Computed values

* LuNbS4 (I-4m2): MACE-MPA-0 (machine-learned potential) lowest zone-centre optic mode frequency (negative when imaginary) -172.3 1/cm
* InAlBi2 (R3m): PBE+D3 GH 18.13 GPa, VRH Young's modulus 47.03 GPa, C11 65.69 GPa, C12 27.13 GPa, C13 22.76 GPa, C33 70.70 GPa
* NiGe (Pm-3m): SCAN density of states N(E) averaged over approximately EF ± 0.2 eV 0.478 states/eV per atom, ⟨vF⟩ 6.743 10⁵ m/s
* Ge2Ni3PtSi2 (Pm), -4.5% uniaxial strain along [001], other dimensions held: GGA-PBE calculated band gap Eg 0.00 eV
* GeO8Si2Sn (Immm), +4.5% shear strain between [001] and [100]: HSE calculated minimum direct energy gap 4.394 eV
* AlBiGaP (Ima2): GGA-PBE ΔEf -0.11 eV/atom
* CO3Rb2 (P63/mcm): GGA-PBEsol calculated minimum direct energy gap 3.816 eV
* MoSe8V3 (C2/m): LDA magnetic moment per atom 0.22 μ_B/atom
* Ni4GeSi3 (Pm): SevenNet-l3i5 (machine-learned potential) (remark: without LO-TO splitting) highest phonon wavenumber at q = 0 (without LO–TO splitting) 362 1/cm
* KLaO6Sn2 (P4/mmm), +0.5% biaxial strain in the (001) plane: GGA-PBE energy difference ΔE with respect to the unstrained lattice 0.497 meV atom⁻¹, average in-plane stress (tensile positive) 1.381 GPa
* Ge5Si4Sn (I-4m2), -1.2% biaxial strain in the (001) plane: GFN1-xTB (tight binding) calculated band gap Eg 0.25 eV
* BiPb (R-3m): GGA-PBE density of states N(E) averaged over approximately EF ± 0.2 eV 0.555 states/eV per atom, ⟨vF⟩ 11.46 10⁵ m/s
* HfO8Si3 (C2/m): GGA-PBE (remark: doubtful: it includes the strain energy of another functional's geometry) ΔEf -2.62 eV/atom
* Bi4Se3Te3, sheet: GGA-PBE valence band maximum below the vacuum level 5.63 eV
* SnGe3Se2S2 (Pm), +3% biaxial strain in the (001) plane: PW91 harmonic average of the effective mass of holes over crystal directions 0.649 m_0
* NbP (P63/mmc): r²SCAN density of states N(E) averaged over approximately EF ± 0.2 eV 0.485 states/eV per atom, ⟨vF⟩ 4.528 10⁵ m/s
* Zn6SeTe5 (Cm): PET-MAD-S 1.6 (machine-learned potential) (remark: without LO-TO splitting) highest phonon wavenumber at q = 0 (without LO–TO splitting) 200 1/cm
* omega-phase Ti, +3% biaxial strain in the (10-10) plane, other dimensions held: GGA-PBE avg. NN distance rNN 2.734 Å, minimum distance from Ti to its nearest neighbors 2.642 Å, longest Ti bond length in the first coordination shell 3.072 Å
* SiSn (Pm-3m): r²SCAN ΔEf 0.69 eV/atom
* Al2In5N7 (C2), -1.6% biaxial strain in the (001) plane: GGA-PBEsol volume per atom 13.6 Å³ per atom
* LaBiScAlO6 (I-4): GGA-PBEsol cell parameter a 5.480 Å, c-axis length 7.850 Å, theoretical density 7.266 g/cm^3, avg. NN distance rNN 2.025 Å
* CuInSe2 (P63/mmc): r²SCAN+D4 volume per atom 26.0 Å³ per atom; vs experiment: CuInSe2 (I-42d): volume 24.26 Å³/atom (diffraction)
* rhombohedral AlBiO3, +1% biaxial strain in the (0001) plane: GGA-PBE energy difference ΔE with respect to the unstrained lattice 2.672 meV atom⁻¹, average in-plane stress (tensile positive) 3.671 GPa
* HgTiO3 (R-3c), +2% uniaxial strain along [1-100]: AM05 calculated minimum direct energy gap 1.330 eV
* CrMo6N8W (Pm), -2% biaxial strain in the (001) plane: GGA-PBE density of states N(E) averaged over approximately EF ± 0.4 eV 0.438 states/eV per atom
* MoTe2, sheet, -0.5% biaxial strain in its plane: LDA energy difference ΔE with respect to the unstrained lattice 0.669 meV atom⁻¹, mean in-plane 2D stress (positive = tensile) -0.597 N/m
* GeSi2Sn (P-4m2), -0.75% biaxial strain in the (001) plane: GFN1-xTB (tight binding) volume per atom 24.8 Å³ per atom
* Al2N6Sc3Y (Pmm2): GGA-PBEsol ΔEf -1.66 eV/atom
* 2H-SiC (P63mc), -0.75% biaxial strain in the (0001) plane: PET-OMat-S (machine-learned potential) energy difference ΔE with respect to the unstrained lattice 2.202 meV atom⁻¹, average in-plane stress (tensile positive) -4.553 GPa
* Ru2Ta (Fd-3m): GGA-PBEsol density of states N(E) averaged over approximately EF ± 0.2 eV 1.174 states/eV per atom
* AuFeO3 (Cm): r²SCAN largest atomic spin magnetic moment 3.960 Bohr magnetons
* In4S2SeTe (P3m1), P3m1 order with 25% unlike pairs: PET-OMat-S+D3(BJ) (machine-learned potential) volume per atom 29.3 Å³ per atom